Simulation summary

1. Al₆Ni₅ [#71]: EAM (force field) (remark: without LO-TO splitting) highest zone-center phonon frequency 392 cm⁻¹
2. MgGeO₃ [#11], +3% uniaxial strain along [010]: LMBJ (remark: doubtful) hole mass (harmonic mean over directions) 4.103 m_e
3. In₇Cu₄Co [#35]: r²SCAN density 8.122 g/cm³, mean distance to the nearest neighbour 2.661 Å, lattice constant a 5.153 Å, lattice constant b 9.611 Å, lattice constant c 9.221 Å, mean distance from the In site to its first shell of neighbours 3.025 Å
4. SnInAu₆ [#65]: LDA density of states within about 0.2 eV of the Fermi level 0.330 states/eV per atom
5. BeAs2 [C2/c], +1.6% biaxial strain in the (001) plane, other dimensions held: GGA-PBEsol computed band gap 0.24 eV
6. SnHgCu₂SSe₃ [#8]: PET-OMat-S+D3(BJ) (machine-learned potential) (remark: without LO-TO splitting) highest zone-center phonon frequency 306 cm⁻¹
7. CoLi₃C₄ [#71]: r2SCAN+rVV10 net magnetic moment 0.04 μB per atom
8. Al₂InVBa₂S₈ [#111]: LDA (remark: doubtful: the gap is so narrow that the bands may be crossed or inverted) computed band gap 0.08 eV
9. Au₂Ni₈Fe [#12]: GGA-PBEsol formation energy 0.03 eV per atom
10. ZnBa₂S₃ [#62]: evGW0@r2SCAN computed band gap 3.36 eV [experiment: band gap 3.18 eV (powder, optical absorption spectrum)]
11. hexagonal Gd2O3 [P-3m1]: GGA-PBEsol computed band gap 3.00 eV [experiment: Gd2O3 (Ia-3): band gap 5.2 eV]
12. NiTa₇ [#139], at 3 GPa: LDA computed band gap 0.00 eV
13. Cu₄Pd₈Sc₃Y [#71], +1.5% uniaxial strain along [001]: vdW-DF3-opt2 density of states within about 0.4 eV of the Fermi level 0.320 states/eV per atom
14. MnRh₃As₄ [#6]: r²SCAN net magnetic moment 0.39 μB per atom
15. MgHg2Zn3S6 [Pmm2], at 2 GPa: evGW0@r2SCAN computed band gap 2.26 eV
16. NbHf₂CrN₄ [#119]: PET-OMat-S (machine-learned potential) volume 11.0 Å³ per atom
17. TiTa3Nb2Ru6 [P4mm]: BEEF-vdW volume 15.9 Å³ per atom
18. NiCo₃Nb₂Si₄ [#115]: LDA elastic constant C33 384.7 GPa, elastic constant C44 103.2 GPa, largest spin moment on one atom 0.000 μB, Poisson's ratio (Hill average) 0.294, longitudinal speed of sound in a polycrystal 7.221 km/s, transverse speed of sound in a polycrystal 3.900 km/s
19. Li₂SiTe₃ [#44]: vdW-DF-C09 (remark: without LO-TO splitting) highest zone-center phonon frequency 388 cm⁻¹
20. hexagonal NiSrO₃ [#194], +1.5% uniaxial strain along [1-100]: GGA-PBEsol energy relative to the unstrained cell 1.269 meV/atom, uniaxial stress, positive in tension 2.294 GPa
21. Sr₂TeSeV₄O₁₆ [#12], at 6 GPa: HSE computed smallest direct gap 2.125 eV
22. GeO₂ [#12], +1% uniaxial strain along [001]: SevenNet-0 (machine-learned potential) energy relative to the unstrained cell 0.159 meV/atom, uniaxial stress, positive in tension 0.239 GPa
23. LiCa2AlSe4 [I-4]: HSE elastic Debye temperature 188.9 K
24. Hg₄Rh₃Ru₃Cr₂ [#47]: GGA-PBEsol (remark: doubtful) net magnetic moment 0.24 μB per atom